SevenNet-0 (machine-learned potential) gives Pd3Cu5 (space group Cmmm, No. 65) (+2.4% strain along the [001] axis, no transverse cell relaxation) a min. optical phonon freq. at Γ (imag. as negative) of 56.27 cm-1.
PET-OMAD-S (machine-learned potential) gives TaNbC (space group Cm, No. 8) an incompressibility of 246 GPa.
GLLB-SC predicts that HP3-SiS2 (biaxial ε_∥ = -0.8%, (110) plane) has a calculated direct band gap of 5.367 eV.
hybrid DFT (HSE06) gives ordered CdS0.25Se0.75 (space group R3m, No. 160) (biaxial ε_∥ = -2%, (0001) plane) a min. optical phonon freq. at Γ (imag. as negative) of 28.64 cm-1.
DFT (PBEsol) predicts that ScZr2N3 (space group Immm) has a min. optical phonon freq. at Γ (imag. as negative) of 190.8 cm-1, a λ_e-ph of 0.481 and a 300 K electron mean free path of 8.645 nm.
DFT (PBEsol) predicts that Ti2InAlC (space group P4/mmm) has an incompressibility of 146 GPa.
DFT (r2SCAN) predicts that TaNO (space group C2/m) (+2.4% biaxial strain in the (100) plane) (remark: without LO-TO splitting) has an ω_max(Γ) of 959 cm-1. As measured, unstrained TaNO (P21/c) has a highest zone-centre phonon of 835 cm⁻¹ (powder, Raman at ambient conditions).
PET-OMAD-S (machine-learned potential) gives Ti2Hf3WC3 (space group P3m1) (remark: without LO-TO splitting) an ω_max(Γ) of 630 cm-1.
OFR2 predicts that ordered Ta0.75Nb0.25W0.5Mo0.5 (space group Pmm2, No. 25) has a DOS near E_F (about ±0.2 eV) of 0.706 states/eV per atom.
HISS predicts that alpha′-Ag3In (+0.5% uniaxial strain parallel to [111]) has a calculated E_gap of 0.00 eV.
AM05 gives La3FeRu2Co6 (space group C2/m) a magnetization M of 0.69 Bohr magnetons per atom.
hybrid DFT (HSE06) gives AgInTe2 (space group P-4m2, No. 115) a calculated E_gap of 0.66 eV. Experimentally, AgInTe2 (chalcopyrite, I-42d) has a band gap of 0.96 eV.